DFT results

Experiment gives Rb2PuO2Cl4 (C2/m) a volume of 26.12 Å³/atom (100 K, diffraction). At the r2SCAN level, Rb2PuO2Cl4 [C2/m] shows a mean atomic volume of 27.0 Å^3/atom.
At the r2SCAN level, Y2ZnSnO6 [C2/m] (at 7.5 GPa) shows a unit-cell parameter a of 9.615 Å, a b-axis lattice constant of 5.441 Å, a lattice constant c of 5.436 Å, a crystallographic density Dx of 6.416 g/cm³, a mean NN distance of 2.051 Å and a minimum first-shell distance around Y of 2.177 Å.
At the r2SCAN level, orthorhombic NiAgCuAl [Pmmm] (+2% biaxial strain in the (001) plane) shows a mean atomic volume of 13.4 Å^3/atom.
At the EV93 level, monoclinic Ag2Sb2MnSe6 [C2/c] shows a magnetic moment per atom of 0.34 μB per atom.